1. (101) CuAl2-type Ta2Ni surface, 3.8-Å-thick slab: PET-MAD-S 1.6 (machine-learned potential) surface energy per unit area 2.86 J/m^2
2. Nb6PbSi (space group Pm-3): DFT (PBE) Hill shear modulus 61.86 GPa, Hill-averaged Young's modulus 164.9 GPa, VRH Poisson's ratio 0.333, polycrystalline P-wave velocity 5.214 km s⁻¹, transverse wave speed cT in a polycrystalline solid 2.609 km s⁻¹, Debye temperature (elastic) 331.8 K
3. RuCoRh (space group P3m1): DFT (PBEsol) cell volume per atom 12.5 A^3/atom
4. AlGa2As3 (space group Cmc2_1, no. 36): DFT (r2SCAN) harmonic mean of the directional hole effective masses 0.213 m₀
5. (110) Ru2FeSi surface (space group Fm-3m, no. 225), 8.3-Å-thick slab: DFT (PBE) surface energy per unit area 2.20 J/m^2
6. rutile TiO2 (space group P42/mnm), (110) surface, 6.4 Å film: DFT (PBE) E_vac − E_CBM 5.14 eV; vs experimental value: TiO2 (rutile, P42/mnm): electron affinity 4 eV (single crystal, vacuum-reduced n-type, derived using Au work function 4.9 eV, Au Schottky barrier height)
7. tetragonal zirconium(IV) oxide, substitutional tantalum on the zirconium site, substitution level 1/8: DFT (PBE) calculated largest spacing between adjacent energy levels near the Fermi level 3.841 eV, calculated energy separation between the highest filled and lowest empty states 0.000 eV; vs experimental value: undoped ZrO2 (tetragonal, P42/nmc): band gap 5.8 eV
8. aluminium trichloride (AlCl3), substitutional silicon on the aluminum site in a sheet, substitution level 1/8: DFT (PBE) total spin magnetic moment of the cell 1 Bohr magnetons, maximum atom-resolved spin moment 0.299 Bohr magnetons
9. Co3Al8 (space group C2/m), (100) surface, 12.1 Å film: DFT (r2SCAN) (remark: doubtful: it includes the strain energy of another functional's geometry) surface energy per unit area 1.24 J/m^2
10. (11-20) ordered Ga0.25Al0.75Sb surface (space group R3m, no. 160), 4.4-Å-thick slab: PET-OMat-S (machine-learned potential) surface energy per unit area 0.44 J/m^2
11. ordered InSe0.5S0.5 (space group R3m, no. 160), ultrathin sheet, 2L: r2SCAN+D3(BJ) (remark: doubtful) E_vac − E_VBM 6.26 eV
12. (10-10) KSnAs surface (space group P6_3mc, no. 186), 7.1-Å-thick slab: DFT (PBEsol) calculated band gap Eg 0.44 eV; vs experimental value: bulk KSnAs (P63mc): optical gap 0.65 eV (from a Tauc plot for an indirect gap, at an unstated temperature, by diffuse reflectance)
13. TiNbSi2 (space group Immm), (010) surface, 6.8 Å film: SevenNet-l3i5 (machine-learned potential) surface energy per unit area 1.14 J/m^2
14. (010) ordered GeS0.5Te0.5 surface (space group Cm, no. 8), 10.0-Å-thick slab: DFT-LDA calculated minimum vertical band gap 0.740 eV
15. (0001) hexagonal germanium(IV) oxide surface, 11.2-Å-thick slab: DFT (r2SCAN) E_vac − E_CBM 4.86 eV
16. GaAl3PSb3 (space group Pm): DFT (PBEsol) cell volume per atom 26.7 A^3/atom
17. NiAl, (110) film, about 8 Å thick, with Ge for the outermost Al: DFT (PBEsol) work function 4.84 eV
18. ordered Sn0.5Si0.5C (space group P3m1, no. 156), substitutional bismuth on the tin site (site 3 of 3), with 16.7% bismuth: PW91 total spin magnetic moment of the cell 1 Bohr magnetons, maximum atom-resolved spin moment 0.612 Bohr magnetons
19. Pb2CGe (space group R3m, no. 160): DFT (PBEsol) cell volume per atom 24.8 A^3/atom
20. CsInMoWO8 (space group P3m1, no. 156), neutral oxygen vacancy (site 2 of 4), 36-atom supercell, referenced to the pure elements: DFT (PBE) defect formation energy 4.62 eV
21. (100) cubic germanium(II) telluride surface (space group Fm-3m, no. 225), 18.0-Å-thick slab: DFT (PBEsol) (remark: doubtful: the cells may differ in a second way, such as a distortion that only some of them made, so their differences needn't come from the stated change) surface energy per unit area 0.21 J/m^2
22. FeB (space group Pnma), (001) surface, 4.0 Å film: DFT (PBEsol) surface energy per unit area 3.23 J/m^2
23. GdC2 (space group I4/mmm), (110) surface, 13.0 Å film: DFT (PBEsol) (remark: not the ground state) mean nearest-neighbour distance 1.688 Å, extent of the slab's atomic coordinates along the surface normal 10.49 Å, shortest interatomic distance 1.291 Å
24. (111) fluorite-type Al2Cu surface, 6.6-Å-thick slab: DFT (r2SCAN) density of states within about 0.2 eV of the Fermi energy 0.534 states/eV per atom